First-principles data

Within r²SCAN, Sc3CoIn (space group P63/mmc) (-0.8% uniaxial strain along [1-100]) is found to have an atomic volume of 20.9 A^3/atom.

GaAl₅As₆ (space group Pmm2) (at p = 2 GPa) was studied in GFN1-xTB (tight binding), where its atomic volume equals 21.4 A^3/atom.

Within EAM (force field), Pd₅Au₄ (space group C2/m) is found to have an atomic volume of 15.7 A^3/atom.

BaPbTeO₆ (space group P312) was studied in HSE06, where its atomic volume equals 16.5 A^3/atom.

iridium(VI) oxide (space group R3̄c) (-1% (112̄0) biaxial strain) was studied in MACE-MPA-0 (machine-learned potential), where its atomic volume equals 11.2 A^3/atom.

cobalt digermanide (space group C2/m) (+1% (001) biaxial strain) was studied in SevenNet-0 (machine-learned potential), where its atomic volume equals 14.8 A^3/atom.

Within GGA-PBEsol, CsHgTlCl₆ (space group P312) (+2% strain applied along the [112̄0] axis) is found to have an atomic volume of 34.4 A^3/atom.

Within GGA-PBEsol, PbMnMgF6 (space group P312) is found to have an atomic volume of 14.6 A^3/atom.

Within vdW-DF2, BaMn2Ge2 (space group I4/mmm) (spins alternating (100) planes) is found to have an atomic volume of 24.1 A^3/atom.

Within GGA-PBEsol, CaGaGe (space group P6₃/mmc) is found to have an atomic volume of 21.7 A^3/atom. As measured, it has a volume of 22.31 Å³/atom (diffraction).

Within HSE06, Ga₄Al₃P₄As₃ (space group Imm2) is found to have an atomic volume of 21.5 A^3/atom.

CrPd₃ (space group I4/mmm) (-1.6% (001) biaxial strain) was studied in SevenNet-l3i5 (machine-learned potential), where its atomic volume equals 14.8 A^3/atom.

YZr2Au3 (space group P4/mmm) was studied in optB88-vdW, where its atomic volume equals 20.8 A^3/atom.

ZrMo₂SnS₈ (space group P2/m) (at p = 4 GPa) was studied in rev-vdW-DF2, where its atomic volume equals 18.5 A^3/atom.

Within PET-MAD-S 1.6 (machine-learned potential), Nb₂InSn₃ (space group Fdd2) is found to have an atomic volume of 22.8 A^3/atom.

Within HSE06, SrBi2O6 (space group P-31m) (at 7.5 GPa) is found to have an atomic volume of 14.7 A^3/atom. Experiment gives SrBi2O6 (P-31m) at ambient pressure a volume of 15.77 Å³/atom (diffraction).

Within r²SCAN, BeZn₃Te₄ (space group P4̄m2) is found to have an atomic volume of 27.1 A^3/atom.

Within HSE06, In₂Al₄As₅P (space group P3m1) is found to have an atomic volume of 24.2 A^3/atom.

Within r²SCAN, Pb₆S₅Se (space group C2/m) (+0.8% strain applied along the [100] axis) is found to have an atomic volume of 27.2 A^3/atom.

SrMg₆Al₂ (space group P4/mmm) (-0.75% (001) biaxial strain) was studied in vdW-DF-cx, where its atomic volume equals 24.3 A^3/atom.

lithium aluminum diselenide (space group Aem2) was studied in SCAN, where its atomic volume equals 23.2 A^3/atom.

Cs₂Na₂HfSe₄ (space group C222) was studied in AM05, where its atomic volume equals 38.0 A^3/atom.

Within PET-MAD-S 1.6 (machine-learned potential), iron monosilicide (space group Pm3̄m) (+1.5% (111) biaxial strain) is found to have an atomic volume of 10.3 A^3/atom.

Within PET-OMAD-S (machine-learned potential), BaW7O9 (space group P4/mmm) is found to have an atomic volume of 11.9 A^3/atom.

Within r²SCAN, CaLaPd2As2 (space group P-3m1) (-1.5% biaxial strain in the (0001) plane) is found to have an atomic volume of 21.5 A^3/atom.

BeSe (space group P63/mmc) (at 2 GPa) was studied in HSE06, where its atomic volume equals 14.3 A^3/atom.

pre-perovskite lead titanium oxide (space group I4/m) (at p = 20 GPa) was studied in PET-OMAD-S (machine-learned potential), where its atomic volume equals 11.9 A^3/atom. In experiments on PbTiO3 (I4/m) at ambient pressure, the volume is 14.65 Å³/atom (293 K, diffraction).

Within PET-OMat-S (machine-learned potential), Rb₂Si₂Se₅ (space group C2/c) (-3.6% (001) biaxial strain) is found to have an atomic volume of 34.1 A^3/atom.

Ba₂IrO₆ (space group Fm3̄m) was studied in MACE-MPA-0 (machine-learned potential), where its atomic volume equals 16.2 A^3/atom.

KPrO₂ (space group R3̄m) was studied in r²SCAN, where its atomic volume equals 17.6 A^3/atom. In experiments on KPrO2 (R-3m), the volume is 17.83 Å³/atom (diffraction).

Within PET-OMat-S (machine-learned potential), Mg₂PtPd₃ (space group Cmmm) (+0.75% (001) biaxial strain) is found to have an atomic volume of 15.9 A^3/atom.

Within GGA-PBEsol, In₂GaAlSb₂As₂ (space group Cm) (+1.6% strain applied along the [001] axis) is found to have an atomic volume of 28.6 A^3/atom.